formula	space group	case	functional	remark	result	expt.
Cd3AsCl2Br	Pm	neutral Cl interstitial, 28-atom cell	r2SCAN+D4	-	net spin magnetization integrated over the cell 1 μB; largest on-site spin moment 0.257 μB	-
C40 TiSi2	-	-	PET-OMAD-S (machine-learned potential)	-	V/N 13.8 Å^3/atom	TiSi2 (Fddd): volume 14.14 Å³/atom (diffraction)
Ti4BTe2	I4/m	neutral Te vacancy, 28-atom cell	r2SCAN+SOC	doubtful: the average over energy may be far from the value at the Fermi level itself, and can even change the other way	N(E) within ~0.4 eV of EF 0.825 states/eV per atom	-
V2MnSi6	C222	-	PBEsol	-	V/N 12.1 Å^3/atom	-